IrPtSi2 (P21/m), (010) surface, 7.1 Å film | DFT-PBE | WF: 4.92 eV
(010)-oriented TiNiGe surface (Pnma), 3.7 Å slab | DFT-PBE | WF: 4.16 eV
(110)-oriented MnCoB₄ surface (Pmm2), 9.4 Å slab | RPBE | WF: 5.02 eV
(100)-oriented CaMnSi surface (P4/nmm), 9.8 Å slab | PBE+D2 | WF: 3.39 eV
TiFeB2 (Pmn21), (100) surface, 7.5 Å film | DFT (r2SCAN) (remark: not the ground state; doubtful) | WF: 4.19 eV
InAl3, (0001) film, about 8 Å thick, with Cd for the outermost In | DFT-PBEsol (remark: doubtful) | WF: 3.97 eV
(001)-oriented RuCoGeSi surface (P2₁), 4.7 Å slab | DFT (LDA) | WF: 4.88 eV
HfCoGa (P-62m), (10-10) surface, 17.9 Å film | DFT (LDA) | WF: 3.98 eV
(001)-oriented ordered W₀.₆Mo₀.₄Si₂ surface (Fmmm), 11.3 Å slab | DFT-PBEsol | WF: 4.28 eV
FeNiB2 (Pmc21), (010) surface, 3.9 Å film | DFT (LDA) (remark: doubtful) | WF: 5.57 eV
(100)-oriented HfWTe₈ surface (P422), 19.4 Å slab | PW91 | WF: 4.86 eV
MnAlGe, (001)-cut slab, approximately 12 Å thick | DFT-PBEsol | WF: 4.62 eV
NaAu2CdGe2 (Imm2), (100) surface, 6.4 Å film | DFT-PBEsol | WF: 4.01 eV
(001)-oriented MnP-type NiSi surface (Pnma), 8.3 Å slab | DFT-PBEsol | WF: 4.48 eV; vs lab value: NiSi (Pnma): work function = 4.82 eV
Ni3Al4 (C2/m), (001) surface, 9.1 Å film | DFT-PBEsol | WF: 4.51 eV
(101)-oriented TiMo₅ surface (P4/mmm), 6.0 Å slab | DFT-PBE | WF: 3.82 eV
SnCuO₂ (P4mm), two-dimensional crystal, 1-layer | rVV10 (remark: doubtful) | WF: 5.29 eV
Hf2Al3 (Fdd2), (100) surface, 9.5 Å film | DFT-PBEsol | WF: 4.00 eV
(11-20)-oriented β-Nb₂N surface (P-31m), 10.5 Å slab | DFT (LDA) | WF: 3.75 eV
(110)-oriented rock-salt SnSe surface, 10.5 Å slab | DFT-PBE | WF: 4.09 eV; vs lab value: SnSe (Pnma): work function = 3.9 eV
beta-brass (CuZn) (Pm-3m), (110) surface, 12.4 Å film | DFT-PBE | WF: 4.48 eV
(100)-oriented Ti₂NiSn surface (Ama2), 6.8 Å slab | DFT (r2SCAN) | WF: 4.19 eV
AlGa2N3 (P-3m1), (10-10) surface, 5.2 Å film | DFT-PBE | WF: 5.15 eV
WMoS₂Se₂, phosphorus-on-selenium substitution (next to 1 Mo and 2 W) in a sheet, 1 out of 12 | DFT (r2SCAN) (remark: doubtful) | WF: 6.04 eV
(111)-oriented Pd surface (Fm-3m), 6.7 Å slab | DFT-PBEsol | WF: 5.36 eV; vs lab value: work function = 5.55 eV ((111) face)
Ni2Ge (Pnma), (001) surface, 14.5 Å film | DFT-PBE | WF: 4.50 eV
HfSnS₂Se₂ (P2/m), two-dimensional crystal, 1-layer | PBE+D3(BJ) | WF: 5.89 eV
(100)-oriented LaFe₂Si₂ surface (I4/mmm), 6.1 Å slab | DFT-PBE (remark: doubtful) | WF: 3.92 eV
(010)-oriented SnIn surface (C2/m), 11.8 Å slab | DFT-PBEsol | WF: 3.89 eV
(10-10)-oriented ordered Sc₀.₅Ga₀.₅N surface (R-3m), 4.5 Å slab | optB88-vdW | WF: 3.36 eV
ZrBr (R-3m), sheet, 2 layers | PBE+D3(BJ) (remark: doubtful) | WF: 3.46 eV
HfZrS₃Te (Cm), two-dimensional crystal, layer count 2 | PBE+D3(BJ) (remark: doubtful) | WF: 5.05 eV